SiO2 in C2/c by DFT (LDA) → atomic volume 12.8 Å^3/atom; vs experiment: volume 17.22 Å³/atom (diffraction)
Mg4P2Se in P4/mmm by DFT (LDA) → atomic volume 20.6 Å^3/atom